Simulation summary

With LDA, we obtain for HfN (hafnium nitride) (P6₃/mmc) (remark: doubtful: it includes the strain energy of another functional's geometry) a formation energy per atom of -2.22 eV/atom. When HfN (Fm-3m) is measured, the formation enthalpy is -374 kJ/mol (298 K).
With PET-OMAD-S (machine-learned potential), we obtain for ordered Sn₀.₁₂₅Si₀.₃₇₅Ge₀.₅ (Amm2) a V/N of 22.9 Å3/atom.
With PBEsol, we obtain for Mg2SeTe (R3m) a V/N of 29.6 Å3/atom.
With MACE-MPA-0 (machine-learned potential), we obtain for VNbO₄ (vanadium niobium oxide) (Cmmm) (10 GPa) a V/N of 11.1 Å3/atom.